First-principles data

LuCo3 (R-3m) by revPBE → cell volume per atom 14.4 Å3/atom
α-tungsten monoboride by AM05 → cell volume per atom 10.2 Å3/atom; vs observed: volume 10.27 Å³/atom (diffraction)
YTe3 (Cmcm) by vdW-DF3-opt2 → cell volume per atom 29.8 Å3/atom
L12 TaRh$_3$ by PBE → cell volume per atom 14.7 Å3/atom; vs observed: volume 14.38 Å³/atom (diffraction)
CrP4 (C2/c) by LAK → cell volume per atom 16.6 Å3/atom
ScCu$_2$ (I4/mmm) by r2SCAN+rVV10 → cell volume per atom 14.7 Å3/atom
NaCl-type ytterbium monotelluride by r2SCAN-L → cell volume per atom 31.0 Å3/atom; vs observed: volume 32.31 Å³/atom (diffraction)
sodium (Na) (Im$\bar{3}$m) by r2SCAN+D4 → cell volume per atom 37.6 Å3/atom; vs observed: volume 39.49 Å³/atom (293 K, diffraction)
B2 CoAl (Pm-3m) by vdW-DF3-opt2 → cell volume per atom 11.4 Å3/atom
D022 niobium trialuminide (I4/mmm) by RPBE → cell volume per atom 16.3 Å3/atom
Th$_7$Rh$_3$ (P6$_3$mc) by r2SCANh → cell volume per atom 27.2 Å3/atom; vs observed: volume 27.40 Å³/atom (diffraction)
alpha-P4S3 (Pnma) by rVV10 → cell volume per atom 24.4 Å3/atom; vs observed: volume 24.29 Å³/atom (diffraction)
vulcanite copper(II) telluride by PBE+D3 → cell volume per atom 21.3 Å3/atom; vs observed: volume 21.37 Å³/atom (diffraction)
B20 PdGa by AM05 → cell volume per atom 14.5 Å3/atom; vs observed: volume 14.68 Å³/atom (295 K, diffraction)
beryllium silicate (Be$_2$SiO$_4$) (R$\bar{3}$) by r2SCAN+rVV10 → cell volume per atom 8.8 Å3/atom; vs observed: volume 8.82 Å³/atom (diffraction)
L12 Pd$_3$Sn by PBE+D3 → cell volume per atom 15.8 Å3/atom; vs observed: volume 15.61 Å³/atom (diffraction)